{"formula": "2H-MoSe2", "sg": "P63/mmc", "xc": "r2SCAN+rVV10", "V/N [Å³ per atom]": 20.6}
{"formula": "La3S4", "sg": "Cmmm", "xc": "r2SCAN meta-GGA", "V/N [Å³ per atom]": 29.3, "experiment": "La3S4 (I-43d): volume = 23.52 Å³/atom (diffraction)"}
{"formula": "SrMgMnO3", "sg": "Imm2", "xc": "r2SCAN+U", "V/N [Å³ per atom]": 12.7}
{"formula": "SrTiO3", "sg": "Ima2", "xc": "r2SCAN meta-GGA", "V/N [Å³ per atom]": 11.9, "experiment": "SrTiO3 (Pm-3m): volume = 11.91 Å³/atom (diffraction)"}
{"formula": "Na3Ti4O8", "sg": "R-3m", "xc": "r2SCAN meta-GGA", "V/N [Å³ per atom]": 11.3}
{"formula": "Nb2Mo", "sg": "I4/mmm", "xc": "r2SCAN meta-GGA", "V/N [Å³ per atom]": 17.1}
{"formula": "NaPt3O6", "sg": "Cmmm", "xc": "r2SCAN meta-GGA", "V/N [Å³ per atom]": 11.6}
{"formula": "CoCr3RhO12", "sg": "P-1", "xc": "r2SCAN+U", "V/N [Å³ per atom]": 14.6}
{"formula": "Ag6SF2", "sg": "P-31m", "xc": "r2SCAN meta-GGA", "V/N [Å³ per atom]": 16.1}
{"formula": "Ge5Te6", "sg": "Cc", "xc": "r2SCAN meta-GGA", "V/N [Å³ per atom]": 34.0}
{"formula": "Tc2CuIn8", "sg": "P4/mmm", "xc": "r2SCAN meta-GGA", "V/N [Å³ per atom]": 22.8}
{"formula": "Na5Te", "sg": "Pmmn", "xc": "r2SCAN meta-GGA", "V/N [Å³ per atom]": 33.3}
{"formula": "Zn2Si5O12", "sg": "P212121", "xc": "r2SCAN meta-GGA", "V/N [Å³ per atom]": 13.4}
{"formula": "Li5SrMgBi3", "sg": "R3m", "xc": "HSE06+D3", "V/N [Å³ per atom]": 21.5}
{"formula": "BaPd3Hf4O12", "sg": "Im-3", "xc": "r2SCAN+rVV10", "V/N [Å³ per atom]": 12.2}
{"formula": "PrCdZnFeO6", "sg": "P21", "xc": "r2SCAN meta-GGA", "V/N [Å³ per atom]": 11.2}
{"formula": "K4NbO4", "sg": "P-421c", "xc": "r2SCAN meta-GGA", "V/N [Å³ per atom]": 24.8}
{"formula": "Li3GeSb3Te7", "sg": "P3m1", "xc": "r2SCAN meta-GGA", "V/N [Å³ per atom]": 30.1}
{"formula": "GeSiB2As4O13", "sg": "P1", "xc": "HSE06 hybrid DFT", "V/N [Å³ per atom]": 18.3}
{"formula": "Ag6Sn3Ge4Si3P12", "sg": "R3", "xc": "r2SCAN+rVV10", "V/N [Å³ per atom]": 20.0}
{"formula": "SnSe", "sg": "R3m", "xc": "r2SCAN+rVV10", "V/N [Å³ per atom]": 27.0, "experiment": "SnSe (Fm-3m): volume = 27.27 Å³/atom (diffraction)"}
{"formula": "Na5AgP6O18", "sg": "P1", "xc": "r2SCAN+rVV10", "V/N [Å³ per atom]": 12.6}
{"formula": "Hg3O2", "sg": "Cc", "xc": "r2SCAN+D4", "V/N [Å³ per atom]": 18.4}
{"formula": "BeTe", "sg": "P63/mmc", "xc": "HSE06+D3", "V/N [Å³ per atom]": 18.0}